r²SCAN run on Ta-Ru compound Ta3Ru (space group #225), in the unit cell of Ta3Nb finished: calculated electronic band gap = 0.0 eV
vdW-DF3-opt2 run on Ta-Re compound TaRe (space group #221) finished: volume = 16 Å3/atom
r²SCAN run on Pb2CdS3 (lead cadmium sulfide) (space group #71) finished: a-axis lattice constant = 4.054 Å, b lattice parameter = 5.894 Å, length of lattice vector c = 12.32 Å, ρ = 7.030 g/cm^3, ⟨dNN⟩ = 2.803 Å, average distance from S to its 6 nearest neighbors = 2.910 Å
B3PW91 run on BaPdO3 (space group P63mc), +1.2% uniaxial strain along [11-20] finished: calculated electronic band gap = 3.6 eV
r2SCAN+D3(BJ)-ATM run on wurtz-stannite Cu2ZnSiS4, under an applied pressure of 2.5 GPa finished: calculated electronic band gap = 1.9 eV; vs lab value: Cu2ZnSiS4 (wurtz-stannite, Pmn21) at ambient pressure: band gap = 2.97 eV (300 K, indirect)
HSE06+D3(BJ) run on GaBr2I (space group #2), under an applied pressure of 2 GPa finished: calculated Eg (direct) = 3.653 eV
EV93 run on Ga4PSb3 (space group #160) finished: density of states N(E) averaged over approximately EF ± 0.2 eV = 0.032 states/eV per atom
HSE run on SrTe (strontium telluride) (space group #194), under an applied pressure of 1.5 GPa finished: calculated electronic band gap = 2.5 eV; vs lab value: SrTe (Fm-3m) at ambient pressure: smallest direct gap = 3.6 eV (optical spectroscopy)
HSE run on YNiGa (space group P63/mmc) finished: ΔEf = -0.6 eV per atom
DD-RSH-CAM run on PdSO4 (space group #15) finished: calculated electronic band gap = 5.3 eV
HISS run on Ir-Pb compound IrPb (space group #63) finished: density of states N(E) averaged over approximately EF ± 0.4 eV = 0.308 states/eV per atom
MACE-MPA-0 (machine-learned potential) run on Sn3Pb5O12 (space group P1), +0.5% biaxial strain in the (001) plane finished: volume = 16 Å3/atom
rVV10 run on Sc2SiGeSe6 (space group #146) finished: lowest optical phonon frequency at Γ (imaginary shown as negative) = 72.87 cm-1
GGA-PBEsol run on Mg-Y-Cu compound MgYCu2 (space group #225) finished: C44 = 25.23 GPa, νH = 0.355, vL (polycrystal) = 4.431 km/s, speed of sound (shear waves, polycrystal) = 2.100 km/s, Debye temperature from elastic wave velocities = 270.2 K
rVV10 run on ReNCl4 (space group #79), under an applied pressure of 2 GPa finished: calculated Eg (direct) = 1.016 eV
LDA run on V4GaC2As (space group #187) finished: calculated electronic band gap = 0.0 eV
PBE0-1/3 run on high-cristobalite AlPO4 finished: lowest optical phonon frequency at Γ (imaginary shown as negative) = -69.08 cm-1
PET-OMAD-S (machine-learned potential) run on Hf2MoSiC4 (space group P3m1), +2.25% uniaxial strain along [1-100] finished: volume = 14 Å3/atom
r²SCAN run on YHfZr2N (space group P4/mmm) finished: ΔEf = -0.6 eV per atom
r2SCAN+D3(BJ) run on HfTi2Cu3 (space group P-3m1), on the lattice of HfTi2Zn3 finished: density of states N(E) averaged over approximately EF ± 0.2 eV = 0.623 states/eV per atom, spin polarization around the Fermi energy = 6.51 %, largest on-site spin moment = 0.937 μB
GGA-PBEsol run on Ti2AlN (titanium aluminum nitride) (space group #194), biaxially strained by +0.5% in the (0001) plane finished: lowest optical phonon frequency at Γ (imaginary shown as negative) = 105.9 cm-1
PET-OMAD-S+D3(BJ) (machine-learned potential) run on TiSnO4 (titanium tin oxide) (space group #119), +4.5% biaxial strain parallel to (001), zero out-of-plane strain finished: strain energy = 57.77 meV per atom, avg. in-plane stress (+ = tension) = 14.49 GPa
PET-OMat-S+D3(BJ) (machine-learned potential) run on GeSi7C8 (space group R3m) finished: ΔEf = -0.2 eV per atom
HSE run on Ba2AlNbO6 (barium aluminum niobium oxide) (space group #225), in the unit cell of Ba2AlBiO6 finished: calculated Eg (direct) = 4.503 eV